Simulation summary

compound, space group, system, functional, result, expt.
alpha-ZnP2, P43212, -, hybrid DFT (HSE06), calculated band gap 2.19 eV, "band gap = 2.14 eV (300 K, indirect absorption edge)"
Ba2PdSn6(21-30) surface, P-3m1, -, DFT (r2SCAN), surface energy 0.42 J/m², -
BaMn6O12, C2/m, -, DFT (r2SCAN), bulk modulus 145 GPa, -
double perovskite Ca2MnReO6, P21/c, -, DFT (r2SCAN), formation energy -2.51 eV per atom, -
titanium(II) sulfide, P63/mmc, -, G0W0 from r2SCAN, narrowing of the bands at the Fermi level by G0W0 from r2SCAN 3 %; occupied bandwidth by G0W0 from r2SCAN 8.58 eV; quasiparticle weight Z at the Fermi level by G0W0 from r2SCAN 0.649, -
titanium monoboride, Pnma, -, DFT (r2SCAN), formation energy -0.89 eV per atom, formation enthalpy = -160.25 kJ/mol (298 K)
Zr5In2C3(01-12) surface, R-3m, -, DFT (r2SCAN), work function 3.61 eV, -
HfZr2Co9, R-3m, (01-18) surface, DFT (r2SCAN), work function 4.33 eV, -
Mg5Rh2, P63/mmc, (10-11) surface, DFT-PBEsol, surface energy 1.16 J/m², -
Sc2TiO5, Cmc21, -, r2SCANh, calculated band gap 4.68 eV, -
Ca5Si2N6, C2/m, -, hybrid DFT (HSE06), calculated least direct gap 3.76 eV, -
La5Pt6, Cmmm, -, DFT (r2SCAN), magnetic moment 0.00 μB per atom, -
delta-Ni2Al3, -, -, G0W0 from r2SCAN, lifetime of electrons at 2 eV by G0W0 10.7 fs; inelastic mean free path of electrons at 2 eV by G0W0 8.5 nm; inelastic mean free path of electrons at 5 eV by G0W0 3.13 nm; lifetime of holes at 2 eV by G0W0 9.2 fs; inelastic mean free path of holes at 2 eV by G0W0 1.1 nm, -
Sc2Si, Pnma, -, DFT-PBEsol, "mean linear thermal expansion at 300 K in the full quasi-harmonic approximation by PBEsol 11.0 10⁻⁶/K; share of the positive part of the expansion at 300 K that modes with a negative Grüneisen parameter cancel, by PBEsol 0.00 %", -
Ti2GaSi3, Amm2, -, DFT (r2SCAN), magnetic moment 0.00 μB per atom, -
Ag2HgSiTe4, I-4, -, r2SCAN+rVV10, density 6.38 g/cm³; energy above competing phases 10 meV/atom; cohesive energy 2.84 eV/atom, -
SbSiTe3(0001) surface, R-3, -, DFT-PBEsol, ionization energy 4.75 eV, -
InGeTe3, R-3, (0001) surface, DFT (r2SCAN), ionization energy 5.56 eV, -
Cd4SeS3, P-43m, -, r2SCAN+rVV10, bulk modulus 61 GPa, -
Zn3SeS2, Cc, -, DFT (r2SCAN), lattice thermal conductivity along a at 300 K by the Boltzmann equation in r2SCAN 18.69 W/(m K); lattice thermal conductivity along b at 300 K by the Boltzmann equation in r2SCAN 16.58 W/(m K); lattice thermal conductivity along c at 300 K by the Boltzmann equation in r2SCAN 18.90 W/(m K); free path beyond which half of the heat is carried at 300 K by the Boltzmann equation in r2SCAN 215.8 nm; mean lattice thermal conductivity with one isotope of each element at 300 K by the Boltzmann equation in r2SCAN 18.80 W/(m K); share of the heat-carrying phonons' scattering that is by four-phonon collisions in r2SCAN at 300 K 14.3 %, -
CuCd2GaTe4, I-4, -, r2SCAN+rVV10, static dielectric constant 12.0, -
SrVTeO6, P312, -, hybrid DFT (HSE06), calculated least direct gap 3.06 eV; calculated band gap with spin-orbit coupling 3.00 eV, -
Mg3ZnTe4, P-43m, -, strained cells' stresses (r2SCAN), "longitudinal modulus, as AMSET was given it 61 GPa", -
Mg2CdZnS4, I-42m, -, DD-r2SCANH with spin-orbit coupling, excess of the least direct gap over the band gap by DD-r2SCANH 0.00 eV, -
MgHgSe2, Pmn21, -, r2SCAN+rVV10, density 5.79 g/cm³; energy above competing phases 35 meV/atom; cohesive energy 2.82 eV/atom, -
RbUO3, Pm-3m, temperature: 300, Boltzmann equation in the hybrid HSE06, "mean width of the phonons, as a share of their frequency, at 300 K by the Boltzmann equation in HSE06 4.36 %; share of the lattice thermal conductivity that is tunnelling between modes at 300 K by the Boltzmann equation in HSE06 6.96 %", -
Hf3SiO8, P-43m, -, r2SCAN+rVV10, bulk modulus 258 GPa, -
BaAgSeF(112) surface, P4/nmm, -, r2SCAN+rVV10, surface energy 0.72 J/m², -
ZrTa2C2(0001) surface, R-3m, -, DFT (r2SCAN), surface energy 3.01 J/m², -
GeSi7O16, P3121, -, "HSE06, on the structure from r2SCAN", electronic permittivity in HSE06 2.40, -
Sr2CaPd, Pnma, -, DFT (r2SCAN), bulk modulus 23 GPa, -
NaGdSe2, R-3m, -, DFT (r2SCAN), largest atomic moment 6.99 μB; magnetisation 0.00 T; lead of parallel spins over the best other order -2 meV per magnetic atom, -